formula  space group  system  method  calculated bandgap energy [eV]  expt.
orthorhombic PZT 50/50  Pmm2  -  HSEsol  3.36  -
Li6SbBi  R-3m  +0.5% biaxial strain in the (0001) plane  PBE  0.51  -
orthorhombic GaIn3P4  Pmm2  +1.5% isotropic strain within the (001) plane  HSE06@PBE  1.40  In0.75Ga0.25P (P63mc): band gap = 1.6 eV (nanostructure, 10 K, photoluminescence assigned to band-to-band emission)
zinc-blende BeS  F-43m  -  GW (G₀W₀@PBE)  4.41  band gap = 5.5 eV
gallium arsenide  -  +1.5% isotropic strain within the (001) plane  optB88-vdW  0.00  unstrained GaAs (cubic, F-43m): band gap = 1.42 eV (direct)
β-silicon tetrabromide  -  +1% isotropic strain within the (100) plane  r²SCAN+D3(BJ)  4.65  -
cubic cesium chloride  F-43m  -  LDA+SOC  4.10  CsCl (Pm-3m): band gap = 8.3 eV
tetragonal BiO6Pb2Ta  P4/mmm  P = 12 GPa  PBEsol  0.00  -